GaAl2PSb2 (P3m1) by PBEsol => shear modulus (Hill average) 33.23 GPa, Young's modulus (Hill average) 84.28 GPa, elastic constant C11 109.6 GPa, elastic constant C12 38.32 GPa, elastic constant C13 32.20 GPa, elastic constant C33 120.2 GPa
CrB-type BaPb by PET-OMAD-S (machine-learned potential) => shear modulus (Hill average) 11.32 GPa, Young's modulus (Hill average) 28.98 GPa, Poisson's ratio (Hill average) 0.280, longitudinal speed of sound in a polycrystal 2.281 km/s, transverse speed of sound in a polycrystal 1.261 km/s, elastic Debye temperature 122.1 K
MgZnO2 (R-3m) by PBEsol => shear modulus (Hill average) 84.58 GPa, Young's modulus (Hill average) 218.1 GPa, elastic constant C11 309.7 GPa, elastic constant C12 110.6 GPa, elastic constant C13 98.82 GPa
rhombohedral ordered Cd0.5Zn0.5S0.5Se0.5 (#160) by PET-OMAD-S (machine-learned potential) => shear modulus (Hill average) 22.09 GPa, Young's modulus (Hill average) 58.96 GPa, elastic constant C11 89.51 GPa, elastic constant C12 40.93 GPa, elastic constant C13 40.37 GPa, elastic constant C33 114.5 GPa
AlBN2 (P-4m2), +4.5% biaxial strain in the (001) plane by PBEsol => shear modulus (Hill average) 160.0 GPa, Young's modulus (Hill average) 385.0 GPa, elastic constant C11 429.9 GPa, elastic constant C12 44.34 GPa, elastic constant C13 154.7 GPa
defect chalcopyrite CdGa2Te4 (I-4) by PET-OMAD-S (machine-learned potential) => shear modulus (Hill average) 17.70 GPa, Young's modulus (Hill average) 44.13 GPa, elastic constant C11 42.00 GPa, elastic constant C12 17.95 GPa, elastic constant C13 23.78 GPa, elastic constant C33 48.34 GPa
cubic BAs (F-43m), +1.6% uniaxial strain along [001] by PBEsol => shear modulus (Hill average) 127.0 GPa, Young's modulus (Hill average) 290.1 GPa, energy relative to the unstrained cell 2.663 meV/atom, uniaxial stress, positive in tension 3.993 GPa, Poisson's ratio (Hill average) 0.141; vs lab value: unstrained BAs (cubic, F-43m): Young's modulus = 388 GPa (single crystal), Poisson's ratio = 0.22; unstrained BAs (zinc blende, F-43m): shear modulus = 128 GPa (single crystal, from measured elastic constants)
CaGaSiH (P3m1), -3% biaxial strain in the (0001) plane by PBEsol => shear modulus (Hill average) 48.99 GPa, Young's modulus (Hill average) 119.8 GPa, elastic constant C11 195.2 GPa, elastic constant C12 65.46 GPa, elastic constant C13 31.36 GPa
hexagonal TaMo3N4 (#187) by MACE-MPA-0 (machine-learned potential) => shear modulus (Hill average) 181.2 GPa, Young's modulus (Hill average) 471.0 GPa, elastic constant C11 615.5 GPa, elastic constant C12 257.4 GPa, elastic constant C13 254.1 GPa, elastic constant C33 780.5 GPa
zinc-blende GaAs by PBEsol => shear modulus (Hill average) 42.96 GPa, Young's modulus (Hill average) 107.0 GPa, elastic constant C11 109.8 GPa, elastic constant C12 49.96 GPa, elastic constant C44 54.74 GPa; vs lab value: shear modulus = 46.6 GPa, Young's modulus = 124 GPa, C11 = 118.8 GPa (single crystal, 298 K, adiabatic), C12 = 53.8 GPa (zincblende, 300 K, recommended value), C44 = 59.44 GPa (single crystal, 300 K)
cubic LiH (#225) by PBE => shear modulus (Hill average) 42.51 GPa, Young's modulus (Hill average) 91.67 GPa, elastic constant C11 82.78 GPa, elastic constant C12 12.95 GPa, elastic constant C44 48.49 GPa, highest zone-centre vibration of the computed cell 1032 cm⁻¹; vs lab value: shear modulus = 35.6 GPa (powder, ultrasonic pulse-echo), Young's modulus = 76 GPa (polycrystal, 298 K, 7Li isotope, ultrasound), C11 = 67.2 GPa (B1, single crystal, 298 K), C12 = 14.76 GPa (single crystal, 298 K, natural Li isotopes, adiabatic), C44 = 46.37 GPa (single crystal, 298 K, 7Li isotope, adiabatic)
cassiterite (SnO2), (001) biaxial strain, ε = -3% by PBEsol => shear modulus (Hill average) 88.09 GPa, Young's modulus (Hill average) 234.4 GPa, elastic constant C11 268.3 GPa, elastic constant C12 217.7 GPa, elastic constant C13 178.5 GPa; vs lab value: unstrained SnO2 (P42/mnm): Young's modulus = 262 GPa (single crystal, Voigt-Reuss-Hill average of ultrasonic elastic constants), C11 = 262 GPa (single crystal, ultrasonic pulse superposition), C12 = 177.2 GPa (single crystal), C13 = 156 GPa (single crystal, ultrasonic pulse superposition); unstrained SnO2 (rutile, P42/mnm): shear modulus = 101.67 GPa (298 K, Hill average from single-crystal constants, ultrasonic pulse)
GaAl3Sb2As2 (P-4m2) by PET-OMat-S (machine-learned potential) => shear modulus (Hill average) 32.75 GPa, Young's modulus (Hill average) 82.16 GPa, elastic constant C11 105.8 GPa, elastic constant C12 21.56 GPa, elastic constant C13 40.95 GPa, elastic constant C33 83.33 GPa
rutile GeO2 (#136), (001) biaxial strain, ε = +1.5% by PBEsol => shear modulus (Hill average) 124.8 GPa, Young's modulus (Hill average) 309.5 GPa, elastic constant C11 249.3 GPa, elastic constant C12 130.0 GPa, elastic constant C13 150.2 GPa; vs lab value: unstrained GeO2 (P42/mnm): C12 = 188.2 GPa (single crystal, ultrasonics); unstrained GeO2 (rutile structure, P42/mnm): C11 = 337.2 GPa (298 K), C13 = 187.4 GPa (298 K); unstrained GeO2 (rutile, P42/mnm): shear modulus = 150.9 GPa (293 K, Hill average of single-crystal elastic constants, ultrasonic pulse); unstrained GeO2 (tetragonal, P42/mnm): Young's modulus = 378 GPa
cubic ordered Zn0.75Cd0.25O (#221) by PBEsol => shear modulus (Hill average) 60.17 GPa, Young's modulus (Hill average) 161.8 GPa, highest zone-centre vibration of the computed cell 538.1 cm⁻¹, Poisson's ratio (Hill average) 0.344, longitudinal speed of sound in a polycrystal 5.933 km/s, transverse speed of sound in a polycrystal 2.892 km/s
tetragonal ScAl2N3 (#119) by PBEsol => shear modulus (Hill average) 69.62 GPa, Young's modulus (Hill average) 184.9 GPa, elastic constant C11 329.4 GPa, elastic constant C12 57.50 GPa, elastic constant C13 148.8 GPa
NaCl-type CaTe by PBEsol => shear modulus (Hill average) 25.62 GPa, Young's modulus (Hill average) 63.52 GPa, elastic constant C11 94.56 GPa, elastic constant C12 13.74 GPa, elastic constant C44 18.72 GPa
trigonal BaMg2Bi2 (#164) by LDA => shear modulus (Hill average) 24.14 GPa, Young's modulus (Hill average) 59.90 GPa, elastic constant C11 71.77 GPa, elastic constant C12 22.51 GPa, elastic constant C13 23.14 GPa
CsCl-type IrGa by PBEsol => shear modulus (Hill average) 49.04 GPa, Young's modulus (Hill average) 137.9 GPa, elastic constant C11 281.3 GPa, elastic constant C12 227.5 GPa, elastic constant C44 73.20 GPa, Poisson's ratio (Hill average) 0.406
CdHgTe2 (P-4m2) by PET-OMAD-S (machine-learned potential) => shear modulus (Hill average) 11.16 GPa, Young's modulus (Hill average) 30.57 GPa, highest zone-centre vibration of the computed cell 146.2 cm⁻¹, energy of mixing from CdTe and HgTe in the F-43m structure 3.449 meV/atom, Poisson's ratio (Hill average) 0.370, longitudinal speed of sound in a polycrystal 2.808 km/s
trigonal Al3NP2 (#156) by PET-OMat-S (machine-learned potential) => shear modulus (Hill average) 45.37 GPa, Young's modulus (Hill average) 117.4 GPa, elastic constant C11 147.5 GPa, elastic constant C12 58.98 GPa, elastic constant C13 59.81 GPa, elastic constant C33 213.6 GPa
cubic CoCuGa2 (#225) by PET-OMat-S (machine-learned potential) => shear modulus (Hill average) 28.98 GPa, Young's modulus (Hill average) 81.09 GPa, elastic constant C11 142.6 GPa, elastic constant C12 129.3 GPa, elastic constant C44 67.89 GPa, Poisson's ratio (Hill average) 0.399
rhombohedral ordered Si0.5Ge0.5 (#166) by PET-OMAD-S (machine-learned potential) => shear modulus (Hill average) 44.63 GPa, Young's modulus (Hill average) 112.0 GPa, elastic constant C11 143.7 GPa, elastic constant C12 46.82 GPa, elastic constant C13 38.73 GPa, elastic constant C33 150.3 GPa
cubic CuPd3 (#221) by MEAM (force field) => shear modulus (Hill average) 50.38 GPa, Young's modulus (Hill average) 138.6 GPa, highest zone-centre vibration of the computed cell 210.1 cm⁻¹, energy of mixing from Pd and Cu in the Fm-3m structure -75.22 meV/atom, Poisson's ratio (Hill average) 0.375, longitudinal speed of sound in a polycrystal 4.678 km/s
tetragonal Cs2HgO2 (#139) by PBEsol => shear modulus (Hill average) 9.39 GPa, Young's modulus (Hill average) 24.98 GPa, elastic constant C11 29.42 GPa, elastic constant C12 16.17 GPa, elastic constant C13 21.57 GPa
Zr2RuC (P63/mmc) by PET-OMat-S (machine-learned potential) => shear modulus (Hill average) 59.20 GPa, Young's modulus (Hill average) 158.1 GPa, elastic constant C11 248.5 GPa, elastic constant C12 106.4 GPa, elastic constant C13 103.1 GPa, elastic constant C33 329.2 GPa
KYS2 (R-3m), at 6 GPa by PBEsol => shear modulus (Hill average) 38.46 GPa, Young's modulus (Hill average) 98.20 GPa, elastic constant C11 129.6 GPa, elastic constant C12 41.93 GPa, elastic constant C13 51.99 GPa
K2AgP (Cmcm) by PBEsol => shear modulus (Hill average) 12.78 GPa, Young's modulus (Hill average) 32.80 GPa, Poisson's ratio (Hill average) 0.283, longitudinal speed of sound in a polycrystal 3.583 km/s, transverse speed of sound in a polycrystal 1.971 km/s
cubic ZnTe (#216) by PBEsol => shear modulus (Hill average) 24.14 GPa, Young's modulus (Hill average) 62.60 GPa, elastic constant C11 72.26 GPa, elastic constant C12 40.87 GPa, elastic constant C44 32.21 GPa, Poisson's ratio (Hill average) 0.297; vs lab value: shear modulus = 23.5 GPa, Young's modulus = 61.1 GPa, C11 = 71.34 GPa (cubic, single crystal, 298 K), C12 = 40.9 GPa (cubic), C44 = 31.2 GPa (300 K), Poisson's ratio = 0.3
trigonal NiRu2Ga3 (#164) by PET-OMAD-S (machine-learned potential) => shear modulus (Hill average) 83.17 GPa, Young's modulus (Hill average) 218.6 GPa, highest zone-centre vibration of the computed cell 252.3 cm⁻¹, energy of mixing from RuGa and NiGa in the Pm-3m structure -52.99 meV/atom, Poisson's ratio (Hill average) 0.314, longitudinal speed of sound in a polycrystal 5.508 km/s
KCaF3 (Pm-3m) by PBEsol => shear modulus (Hill average) 26.74 GPa, Young's modulus (Hill average) 68.73 GPa, elastic constant C11 121.2 GPa, elastic constant C12 19.34 GPa, elastic constant C44 16.85 GPa
Rb2IBr (P4/mmm) by PBEsol => shear modulus (Hill average) 5.96 GPa, Young's modulus (Hill average) 15.36 GPa, highest zone-centre vibration of the computed cell 95.43 cm⁻¹, energy of mixing from RbI and RbBr in the Fm-3m structure 16.25 meV/atom, Poisson's ratio (Hill average) 0.289, longitudinal speed of sound in a polycrystal 2.392 km/s